| compound | space group | system | functional | remark | average volume per atom [Å³/atom] | lab value |
|---|---|---|---|---|---|---|
| V-Nb-Rh compound VNbRh6 | P4/mmm, no. 123 | - | HSEsol | - | 13.4 | - |
| In-Au-Bi compound InAu2Bi | Pm, no. 6 | at 2 gigapascals | MACE-MPA-0 (machine-learned potential) | doubtful: it relaxed to a cell whose proportions differ from the given one's by over 8% | 22.9 | - |
| Ta2V3Mo | R-3m | - | DFT-HSE06 | - | 15.3 | - |
| Cu-Ag compound CuAg | P4/nmm, no. 129 | - | EAM (force field) | - | 14.8 | - |
| HfMoS3Te | P3m1, no. 156 | at 2 gigapascals | rVV10 | - | 21.0 | - |
| copper silver chloride Cu3AgCl4 | I-42m, no. 121 | under biaxial strain of -0.8% in the (001) plane | HSEsol | - | 20.5 | - |
| BeZnPb2N4 | I-4 | - | DFT-PBEsol | - | 13.1 | - |
| Se | P2_1, no. 4 | - | DFT (LDA) | - | 24.3 | Se (P21/c): volume 29.81 Å³/atom (299 K, diffraction) |
| Cu-Al compound CuAl | Pm, no. 6 | - | MACE-MPA-0 (machine-learned potential) | - | 13.6 | CuAl (C2/m): volume 14.03 Å³/atom (diffraction) |
| chalcopyrite AgGaTe2 | - | under biaxial strain of -3% in the (110) plane | DFT-HSE06 | - | 29.9 | unstrained AgGaTe2 (I-42d): volume 29.51 Å³/atom (diffraction) |
| vanadium tantalum niobium carbide VTa3Nb2C6 | P3m1, no. 156 | - | MACE-MPA-0 (machine-learned potential) | - | 10.9 | - |
| titanium tungsten carbide TiWC | Cm, no. 8 | - | LAK | - | 12.8 | - |